| compound | symmetry | case | experiment | method | result |
|---|---|---|---|---|---|
| Li3Ni3SiO8 | P2/m | - | - | PBE+U | a-axis length 5.067 angstrom; b lattice parameter 5.537 angstrom; lattice parameter c 5.148 angstrom; β angle of the conventional unit cell 111.1 ° |
| IrPt | C2/m, #12 | pressure: 6 GPa | - | PBE | a-axis length 9.105 angstrom; b lattice parameter 2.764 angstrom; lattice parameter c 4.767 angstrom; density 21.77 g/cm^3; average distance from each atom to its closest neighbor 2.694 angstrom; smallest first-neighbour distance of platinum 2.712 angstrom |
| Chevrel phase Mo6FeSe8 | - | - | - | PBE | a-axis length 9.716 angstrom; lattice parameter c 11.13 angstrom; density 6.919 g/cm^3; average distance from each atom to its closest neighbor 2.524 angstrom |
| Ba4CaZr5O15 | Cmmm, #65 | uniaxially strained by -2% along [001] | - | PBE | a-axis length 5.985 angstrom; b lattice parameter 29.85 angstrom; lattice parameter c 4.125 angstrom; density 5.793 g/cm^3; average distance from each atom to its closest neighbor 2.256 angstrom; smallest first-neighbour distance of barium 2.949 angstrom |
| lithium metasilicate | Cmc21, #36 | biaxial ε∥ = -2.4%, (100) plane | Li2SiO3 (Cmc21): a = 9.394, b = 5.404, c = 4.649 Å (298 K, diffraction, on the paper's own axes); unstrained Li2SiO3 (Cmc21): density 2.52 g/cm³ (298 K) | LDA | a-axis length 9.421 angstrom; b lattice parameter 5.165 angstrom; lattice parameter c 4.501 angstrom; density 2.728 g/cm^3; average distance from each atom to its closest neighbor 1.699 angstrom; smallest first-neighbour distance of lithium 1.868 angstrom |
| VAsBr | Cmmm | at 3 GPa | - | PBEsol | a-axis length 8.503 angstrom; b lattice parameter 8.801 angstrom; lattice parameter c 3.189 angstrom; density 5.726 g/cm^3; average distance from each atom to its closest neighbor 2.420 angstrom; smallest first-neighbour distance of bromine 2.443 angstrom |
| CdGeN2 | R3m | -1% biaxial strain in the (0001) plane | - | PBE | a-axis length 3.316 angstrom; lattice parameter c 17.51 angstrom; density 6.365 g/cm^3; average distance from each atom to its closest neighbor 1.940 angstrom; smallest first-neighbour distance of nitrogen 1.767 angstrom; longest N bond length in the first coordination shell 2.306 angstrom |
| Cu2O | Pn-3m | - | a = 4.27 Å (cuprite, 299 K), density 6.15 g/cm³ (cuprite, 298 K, calculated from X-ray cell) | PBEsol | a-axis length 4.221 angstrom; density 6.319 g/cm^3; average distance from each atom to its closest neighbor 1.828 angstrom |
| PbIn2ZrO6 | R32 | at 3 GPa | - | r2SCAN | a-axis length 5.770 angstrom; lattice parameter c 13.83 angstrom; density 7.796 g/cm^3; average distance from each atom to its closest neighbor 2.084 angstrom; smallest first-neighbour distance of lead 2.367 angstrom; longest Pb bond length in the first coordination shell 2.367 angstrom |
| HfCoNi2Si4 | Pm, #6 | uniaxially strained by +1.6% along [100] | - | PBE | a-axis length 5.095 angstrom; b lattice parameter 3.390 angstrom; lattice parameter c 6.647 angstrom; density 7.018 g/cm^3; average distance from each atom to its closest neighbor 2.352 angstrom; smallest first-neighbour distance of hafnium 2.728 angstrom |
| PbHfO3 | Amm2 | - | - | r2SCAN | a-axis length 4.109 angstrom; b lattice parameter 5.827 angstrom; lattice parameter c 5.923 angstrom; density 10.16 g/cm^3; average distance from each atom to its closest neighbor 2.101 angstrom; smallest first-neighbour distance of oxygen 2.013 angstrom |
| HfTi3Si4 | Pm | -2% biaxial strain in the (001) plane | - | PBEsol | a-axis length 4.934 angstrom; b lattice parameter 3.581 angstrom; lattice parameter c 6.685 angstrom; density 6.109 g/cm^3; average distance from each atom to its closest neighbor 2.461 angstrom; smallest first-neighbour distance of titanium 2.518 angstrom |
| ordered W0.5Mo0.5S2 | - | isolated sheet | - | r2SCAN | a-axis length 3.184 angstrom; b lattice parameter 5.515 angstrom; average distance from each atom to its closest neighbor 2.405 angstrom; separation of the outermost nuclei along the surface normal 3.113 angstrom; smallest first-neighbour distance of sulfur 2.402 angstrom; longest S bond length in the first coordination shell 2.414 angstrom |
| W3NbS4Te4 | P3m1, #156 | biaxial ε∥ = +2.4%, (0001) plane | - | r2SCAN+D3(BJ) | a-axis length 3.464 angstrom; lattice parameter c 25.98 angstrom; density 7.893 g/cm^3; average distance from each atom to its closest neighbor 2.553 angstrom; smallest first-neighbour distance of tungsten 2.454 angstrom; longest W bond length in the first coordination shell 2.729 angstrom |
| Fe6GaSn | P-6m2, #187 | ferromagnetic configuration | - | PBE | a-axis length 5.308 angstrom; lattice parameter c 4.256 angstrom; density 8.372 g/cm^3; average distance from each atom to its closest neighbor 2.522 angstrom |
| Ba2HfPbO6 | P4/mmm, #123 | pressure: 2.5 GPa | - | PBEsol | a-axis length 4.197 angstrom; lattice parameter c 8.373 angstrom; density 8.517 g/cm^3; average distance from each atom to its closest neighbor 2.249 angstrom; Hf-site bond length averaged over the 6 nearest neighbours 2.076 angstrom |
| Ca2CoV2O8 | Cmce, #64 | - | - | PBE+U | a-axis length 6.599 angstrom; b lattice parameter 12.49 angstrom; lattice parameter c 8.533 angstrom |
| Ti5Fe3NiSb4 | R3m, #160 | - | - | PBE | a-axis length 4.268 angstrom; lattice parameter c 41.53 angstrom |
| KCdI3 | Pm-3m, #221 | pressure: 6 GPa | - | r2SCAN | a-axis length 5.602 angstrom; density 5.026 g/cm^3; average distance from each atom to its closest neighbor 3.033 angstrom; smallest first-neighbour distance of cadmium 2.801 angstrom; longest Cd bond length in the first coordination shell 2.801 angstrom; relative change in volume ΔV/V0 -16.17 % |
| ZrCo6Tl6 | Immm, #71 | - | - | PBE | a-axis length 5.388 angstrom; b lattice parameter 9.192 angstrom; lattice parameter c 9.266 angstrom |
| GaB3N4 | C2/m, #12 | - | - | r2SCAN+D3(BJ) | a-axis length 27.28 angstrom; b lattice parameter 2.616 angstrom; lattice parameter c 4.476 angstrom; density 3.298 g/cm^3; average distance from each atom to its closest neighbor 1.507 angstrom; β angle of the conventional unit cell 94.22 ° |
| MgZnPI | P3m1 | - | - | PBEsol | a-axis length 4.275 angstrom; lattice parameter c 7.024 angstrom; density 3.698 g/cm^3; average distance from each atom to its closest neighbor 2.441 angstrom; smallest first-neighbour distance of zinc 2.221 angstrom; longest Zn bond length in the first coordination shell 2.221 angstrom |
| Fe2Pt3Ni3 | Cmmm, #65 | - | - | PBE | a-axis length 7.587 angstrom; b lattice parameter 7.608 angstrom; lattice parameter c 3.645 angstrom; density 13.78 g/cm^3; average distance from each atom to its closest neighbor 2.600 angstrom; smallest first-neighbour distance of nickel 2.567 angstrom |
| ordered Ge0.75Si0.25 | P3m1, #156 | - | - | PBEsol | a-axis length 3.960 angstrom; lattice parameter c 19.59 angstrom; density 4.606 g/cm^3; average distance from each atom to its closest neighbor 2.425 angstrom; smallest first-neighbour distance of germanium 2.418 angstrom; longest Ge bond length in the first coordination shell 2.472 angstrom |